First-principles data

| Formula | Symmetry | Method | Remark | ΔE_f [eV per atom] | experiment |
|---|---|---|---|---|---|
| Bi2Ba5OS | P4/mmm, no. 123 | SCAN | - | -1.77 | - |
| ScFeC2 | Amm2 | HSE06 hybrid DFT | doubtful | -0.15 | - |
| Ag3AsSe3 | R3c, no. 161 | DFT-LDA | doubtful: it includes the strain energy of another functional's geometry | 0.03 | formation enthalpy -101.8 kJ/mol (powder, 298 K, EMF with solid electrolyte) |
| Au2GaTe3 | Cc | MACE-MPA-0 (machine-learned potential) | - | -0.20 | - |
| ZnCoSr2O2Te2 | P3m1, no. 156 | DFT (PBEsol) | - | -1.46 | - |
| La3Sb2Te | P-3m1 | MACE-MPA-0 (machine-learned potential) | - | -1.44 | - |
| Ru2Ge | P-62m | DFT-LDA | - | 0.06 | - |
| wakefieldite (yttrium orthovanadate) | - | WC | doubtful: it includes the strain energy of another functional's geometry | -3.10 | - |
| PbFe5 | P4/mmm, no. 123 | r2SCAN meta-GGA | - | 0.26 | - |
| Nb8Rh | I4/mmm | r2SCAN meta-GGA | - | -0.16 | - |
| MnAl6Sn2 | P-62m | WC | - | -0.04 | - |
| Al3Y2BN6 | R3, no. 146 | PET-OMat-S (machine-learned potential) | - | -1.27 | - |
| SnRb2Cl4 | C2/m, no. 12 | HSE06 hybrid DFT | doubtful: it relaxed to a cell whose proportions differ from the given one's by over 8% | -1.60 | - |
| SnCd2Sr3Ge | C2/m, no. 12 | r2SCAN meta-GGA | - | -0.56 | - |
| Ru4YSi6 | I-42m, no. 121 | PET-OMat-S (machine-learned potential) | - | -0.52 | - |
| Ga4Pt4PdNi3 | Cm, no. 8 | DFT (PBEsol) | - | -0.44 | - |
| Hg6S2SeTe3 | Pmmm, no. 47 | DFT (PBEsol) | - | -0.03 | - |
| TlIH6 | R-3m, no. 166 | WC | - | 0.49 | - |
| Hf4Se3S | C2, no. 5 | SCAN+rVV10 | - | -1.36 | - |
| ZrNi2Cu | I4/mmm | SevenNet-0 (machine-learned potential) | - | -0.32 | - |
| AuScSr2O6 | Fm-3m, no. 225 | DFT (PBEsol) | - | -2.20 | - |
| Au2LiF6 | P321, no. 150 | DFT (PBEsol) | - | -1.28 | - |
| NbZrSe2Te2 | P3m1, no. 156 | rev-vdW-DF2 | doubtful: it includes the strain energy of another functional's geometry | -0.84 | - |
| GaBiSO6 | P312, no. 149 | MS2 | doubtful: it includes the strain energy of another functional's geometry | -1.17 | - |